Calculations on the (10-10) Sr6RhGa2 surface in P-62m (7.6 Å thick) with r2SCAN+SOC yield an E_vac − EF of 2.52 eV. With DFT-r2SCAN, we obtain for Ni substituting for Cu in YCuW2O8 in P2/c (1 in 4) a total spin moment per cell of 1 Bohr magnetons and a maximum site-projected spin moment of 1.149 Bohr magnetons. With DFT-PBEsol, we obtain for CdSn5TeS5 in Cm (remark: doubtful: the gap is so narrow that the bands may be inverted) an average electron effective mass of 0.20 mₑ. With DFT (LDA), we obtain for Br substituting for O in BaSc2O4 in I41/amd (1 in 16) a total spin moment per cell of 0.960 Bohr magnetons and a maximum site-projected spin moment of 0.245 Bohr magnetons. Measurements on CsPbI3 (Pnma) find a formation enthalpy of -538.9 kJ/mol (solution calorimetry in DMSO). With DFT-r2SCAN, we obtain for γ-cesium lead iodide a formation energy of -1.35 eV/atom. With DFT-r2SCAN, we obtain for the C_B defect in La2Pd6B in R-3m (sublattice concentration 1/4) a unit-cell parameter a of 5.931 Å, a lattice constant c of 15.46 Å, an average distance from the dopant site to its 6 nearest neighbors of 2.168 Å and a lattice volume change on a per-atom basis of -0.148 %. Calculations on the N_S defect (site 2 of 3) in NbW2S3Te3 in Cm (sublattice concentration 1/9) with optB88-vdW yield a DOS near EF (about ±0.4 eV) of 0.387 states/eV per atom. Calculations on the (001) Hf2Mo2C3 surface in C2/m (15.6 Å thick) with DFT-HSE06 yield an E_vac − EF of 3.90 eV.